{"formula": "FeAgAs", "sg": "#129", "case": "(0 0 1) surface, d_slab = 6.1 Å", "xc": "revPBE", "remark": "doubtful", "theoretical energy gap [eV]": 0.00}
{"formula": "Hg3AsSe3SI", "sg": "#186", "case": "2D sheet, 2-layer", "xc": "HSE06@PBE", "theoretical energy gap [eV]": 2.08}
{"formula": "Hf2N2O", "sg": "#8", "xc": "PBEsol", "theoretical energy gap [eV]": 1.81}
{"formula": "rock-salt lead selenide", "sg": "#225", "xc": "LDA", "theoretical energy gap [eV]": 0.32, "lab value": "band gap 0.27 eV (powder, diffuse reflectance)"}
{"formula": "Y2InN3", "sg": "Pmmm", "xc": "HSE06", "theoretical energy gap [eV]": 1.60}
{"formula": "YLuO3", "sg": "P3m1", "xc": "LDA (VWN)", "theoretical energy gap [eV]": 4.05}
{"formula": "beta-ytterbium", "case": "(0 0 1) surface, d_slab = 5.4 Å", "xc": "LAK", "remark": "4f levels left out", "theoretical energy gap [eV]": 0.00, "lab value": "bulk Yb (Fm-3m): band gap 0 eV (a metal, no gap)"}
{"formula": "sodium zinc antimonide (NaZnSb)", "sg": "#129", "case": "(1 0 0) surface, d_slab = 8.8 Å", "xc": "PBEsol", "remark": "doubtful: the gap is so narrow that the bands may be crossed or inverted", "theoretical energy gap [eV]": 0.14}
{"formula": "Si4C3Sn", "sg": "#156", "xc": "PBE", "theoretical energy gap [eV]": 0.00}
{"formula": "HfPtSi", "sg": "Pnma", "xc": "revTPSS", "theoretical energy gap [eV]": 0.00}
{"formula": "Ga3P2As", "sg": "#36", "case": "(1 1 0) surface, d_slab = 11.4 Å", "xc": "HSE06@PBE", "theoretical energy gap [eV]": 2.02}
{"formula": "Ru6La2Si3Ge", "sg": "#187", "xc": "PBEsol", "theoretical energy gap [eV]": 0.00}
{"formula": "Heusler TiAlRu2", "sg": "Fm-3m", "xc": "r²SCAN", "theoretical energy gap [eV]": 0.00}
{"formula": "Zn2MgO3", "sg": "#44", "case": "(0 1 0) surface, d_slab = 19.4 Å", "xc": "PBE0@PBE", "theoretical energy gap [eV]": 4.02, "lab value": "Zn2MgO3 (alloy, P63mc): band gap 3.99 eV (film, optical transmission)"}
{"formula": "TiGeSi", "sg": "C2/c", "case": "(001) surface, 8.6 Å film", "xc": "PBEsol", "theoretical energy gap [eV]": 0.00}
{"formula": "CuAu-ordered GaAlN2", "xc": "GW (G₀W₀@PBE)", "theoretical energy gap [eV]": 4.32}
{"formula": "MnFe3", "sg": "Pm-3m", "xc": "LDA", "remark": "doubtful", "theoretical energy gap [eV]": 0.00}
{"formula": "SnSSe", "sg": "#164", "xc": "PBE0@PBE", "theoretical energy gap [eV]": 2.08, "lab value": "SnSSe (alloy, P-3m1): band gap 1.59 eV (nanostructure, diffuse reflectance)"}
{"formula": "VPBr", "sg": "P3m1", "case": "sheet, 2 layers", "xc": "PBE+D3(BJ)", "theoretical energy gap [eV]": 0.00}
{"formula": "In3GaAl4N8", "sg": "P1", "xc": "PBE", "theoretical energy gap [eV]": 1.45}
{"formula": "InGaPAs", "sg": "Pmm2", "xc": "MS2", "theoretical energy gap [eV]": 0.68}
{"formula": "AlGa2As3", "sg": "#44", "case": "(0 1 0) surface, d_slab = 12.1 Å", "xc": "PBE0@PBE", "theoretical energy gap [eV]": 2.19}
{"formula": "AlAs", "sg": "Cmc21", "xc": "HSE06@PBE", "theoretical energy gap [eV]": 2.36, "lab value": "AlAs (F-43m): band gap 2.16 eV (298 K)"}
{"formula": "tetragonal silicon disulfide", "xc": "MS2", "theoretical energy gap [eV]": 3.44}
{"formula": "SiGe4C3", "sg": "#215", "xc": "SCAN", "theoretical energy gap [eV]": 0.00}
{"formula": "Pb4HfZrTi2O12", "sg": "I4mm", "xc": "HSE06", "theoretical energy gap [eV]": 3.53}
{"formula": "GaInN2", "sg": "#156", "case": "(11-20) surface, d_slab = 8.4 Å", "xc": "HSE06@PBE", "theoretical energy gap [eV]": 1.70, "lab value": "In0.5Ga0.5N (alloy, wurtzite, P63mc): band gap 1.75 eV (film, 295 K, optical absorption)"}
{"formula": "KLaHf2O6", "sg": "Imm2", "xc": "HSEsol", "theoretical energy gap [eV]": 5.64}
{"formula": "Al2Ga2GeO8", "sg": "#12", "case": "(0 0 1) surface, d_slab = 15.2 Å", "xc": "PBE", "theoretical energy gap [eV]": 1.42}
{"formula": "ReTi", "case": "thin (010)-oriented layer, ≈9-Å-thick layer, film plane {110} in the underlying cubic frame", "xc": "LDA", "theoretical energy gap [eV]": 0.00}
{"formula": "face-centered cubic silver", "case": "(1 1 1) surface, d_slab = 14.0 Å", "xc": "rev-vdW-DF2", "theoretical energy gap [eV]": 0.00, "lab value": "bulk Ag (Fm-3m): band gap 0 eV (a metal, no gap)"}
{"formula": "cotunnite-type calcium hydride", "case": "(0 1 0) surface, d_slab = 5.3 Å", "xc": "SCAN", "theoretical energy gap [eV]": 3.87}